Simulation summary

rock-salt SnTe (at 6 GPa) was studied in PBEsol, where its volume per atom equals 28 Å³ per atom. Experiment gives SnTe (Fm-3m) at ambient pressure a volume of 31.45 Å³/atom (diffraction).
CaCl2-type CaBr2 (space group Pnnm, no. 58) was studied in GW (G0W0@PBE), where its theoretical lowest direct band-gap energy E_dir equals 6.840 eV.
Within r2SCAN, hexagonal Li3Sb is found to have a hole effective mass mh* harmonically averaged over directions of 0.473 m₀.
Ga-I was studied in r2SCAN (remark: without LO-TO splitting), where its highest optical phonon frequency at Γ equals 241 cm⁻¹. Experiment gives it a highest zone-centre phonon of 246 cm⁻¹ (Raman scattering).
Within PET-OMAD-S (machine-learned potential), LiNbO3-type OsLiO3 is found to have a bulk modulus B of 157 GPa.
Within r2SCAN, WCo2Ag (space group P4/mmm) (remark: without LO-TO splitting) is found to have a highest optical phonon frequency at Γ of 274 cm⁻¹.
ZnBeS2 (space group P-4m2, no. 115) was studied in PBE, where its hole effective mass mh* harmonically averaged over directions equals 0.450 m₀, its polycrystalline shear modulus in the Voigt-Reuss-Hill approximation equals 45.71 GPa, its modulus of elasticity (Hill average) equals 111.3 GPa, its C11 equals 128.2 GPa and its C12 equals 8.76 GPa.
WZrN (space group P3m1, no. 156) was studied in r2SCAN, where its C13 equals 182.6 GPa, its C33 equals 437.1 GPa, its C44 equals 109.9 GPa, its direction-averaged Drude plasma frequency equals 5.062 eV, its unscreened plasma energy in the basal plane equals 4.839 eV and its ωp ∥ c equals 5.481 eV.
Within PBEsol, fluorite-type LaH2 (+1% biaxial strain in the (001) plane) is found to have a bulk resistivity at room temperature of 17 μΩ-cm. As measured, unstrained LaH2 (Fm-3m) has a resistivity of 30 μΩ cm (295 K).
Co3NiAl4 (space group Im-3m) was studied in PBEsol, where its DOS within ~0.4 eV of EF equals 0.532 states/eV per atom, its spin polarization ratio near the Fermi energy equals 12.37 %, its maximum atom-resolved spin moment equals 0.232 μ_B and its ΔE_mix vs. Pm-3m NiAl and Pm-3m CoAl equals 14.91 meV atom⁻¹.
δ-SnAu (space group P6_3/mmc, no. 194) (+1% biaxial strain in the (11-20) plane) was studied in PBE, where its DOS within ~0.2 eV of EF equals 0.339 states/eV per atom, its avg. Fermi velocity vF equals 11.15 10⁵ m/s, its total energy per atom referenced to zero strain equals 0.963 meV atom⁻¹ and its mean in-plane stress σ∥ (positive = tensile) equals 0.682 GPa.
Li3As (space group P6_3/mmc, no. 194) (+3% uniaxial strain along [0001]) was studied in GW (G0W0@PBE), where its theoretical band gap equals 1.3 eV.
C (space group Fd-3m, no. 227) (+0.8% biaxial strain in the (001) plane) was studied in SCC-DFTB (tight binding), where its hole effective mass mh* harmonically averaged over directions equals 0.432 m₀, its total energy per atom referenced to zero strain equals 2.859 meV atom⁻¹ and its mean in-plane stress σ∥ (positive = tensile) equals 10.02 GPa. Measurements on unstrained C (diamond, Fd-3m) find a hole mass of 0.75 m_e (Hall effective mass).
Rh was studied in PBEsol, where its ρ_calc equals 12.66 g/cm3, its nearest-neighbor distance averaged over all atoms equals 2.673 Å, its lattice constant a equals 3.780 Å and its average of the 12 shortest interatomic distances from the Rh site equals 2.673 Å. Measurements on it find a density of 12.41 g/cm³ (ccp, 293 K) and a = 3.8 Å (cubic close packed, electrolytically deposited).
Within PBEsol, Ge3Si (space group P-4m2, no. 115) (+3% uniaxial strain along [001]) is found to have a θD from the mean sound velocity of 394.4 K.
white tin (Sn) (at 4.5 GPa) was studied in LDA+SOC, where its theoretical band gap equals 0.0 eV. In the lab, Sn (I41/amd) at ambient pressure shows a band gap of 0 eV (a metal, no gap).
Within r2SCAN, hexagonal La2O2S (+1.6% biaxial strain in the (0001) plane) is found to have an electron band mass of 0.98 m₀.
TiZr3C4 (space group Pm-3m, no. 221) was studied in PBEsol, where its volume per atom equals 12 Å³ per atom.
L12 Ga3Sc was studied in r2SCAN, where its volume per atom equals 17 Å³ per atom. Experiment gives it a volume of 17.17 Å³/atom (diffraction).
Within PBEsol, VMoC2 (space group R-3m, no. 166) (remark: without LO-TO splitting) is found to have a highest optical phonon frequency at Γ of 713 cm⁻¹.
Within PET-OMAD-S (machine-learned potential), InScY2N4 (space group P4mm, no. 99) is found to have a C44 of 106.6 GPa, an isotropic Poisson ratio (VRH) of 0.235, a longitudinal wave speed cL in a polycrystal of 7.111 km s⁻¹, an aggregate shear-wave velocity VS of 4.183 km s⁻¹ and a θD from the mean sound velocity of 584.8 K.
Hf2CN (space group R3m, no. 160) was studied in r2SCAN, where its formation energy per atom equals -1.1 eV atom⁻¹.
MgGeN2 (space group P3m1, no. 156) (-3% biaxial strain in the (0001) plane) was studied in r2SCAN (remark: doubtful), where its hole effective mass mh* harmonically averaged over directions equals 0.747 m₀.
B3 BeSe was studied in PBEsol, where its polycrystalline shear modulus in the Voigt-Reuss-Hill approximation equals 53.69 GPa, its modulus of elasticity (Hill average) equals 131.5 GPa, its C11 equals 131.2 GPa, its C12 equals 53.92 GPa, its C44 equals 66.93 GPa and its ω_max(Γ) of the simulation cell equals 610.9 cm⁻¹.